Calculated properties

monoclinic CdZn2HgSeTe3 in No. 8
functional: r²SCAN+D3(BJ)
atomic volume: 30 Å3/atom

orthorhombic SrCuO2 in No. 63, pressurized to 5 GPa
functional: PET-MAD-S 1.6 (machine-learned potential)
atomic volume: 14 Å3/atom

trigonal BaPdSbO6 in No. 149
functional: r²SCAN+rVV10
atomic volume: 15 Å3/atom

cubic CeO2, -1.5% axial strain in the [001] direction
functional: PET-OMat-S+D3(BJ) (machine-learned potential)
atomic volume: 13 Å3/atom
measured: unstrained CeO2 (Fm-3m): volume = 13.18 Å³/atom (298 K, diffraction)

orthorhombic In2Ga2P3Sb in No. 35
functional: PET-OMAD-S (machine-learned potential)
atomic volume: 25 Å3/atom

tetragonal BaMg2AgIn in No. 107
functional: r²SCAN+SOC
atomic volume: 28 Å3/atom

monoclinic CaN2Cl2 in No. 12
functional: HSE06+D3
atomic volume: 26 Å3/atom

cubic SrCaZnGa in No. 216
functional: HSEsol
atomic volume: 26 Å3/atom

orthorhombic Pt3Pd3Ag3CdIn2 in No. 35
functional: HSEsol
atomic volume: 16 Å3/atom

orthorhombic Ba2TaVN6 in No. 38
functional: r2SCAN
atomic volume: 17 Å3/atom

monoclinic CoSi in No. 12
functional: PBEsol
remark: doubtful: it relaxed to a cell whose proportions differ from the given one's by over 8%
atomic volume: 12 Å3/atom

tetragonal Ba2Mn3As2O2 in No. 119
functional: r2SCAN
atomic volume: 20 Å3/atom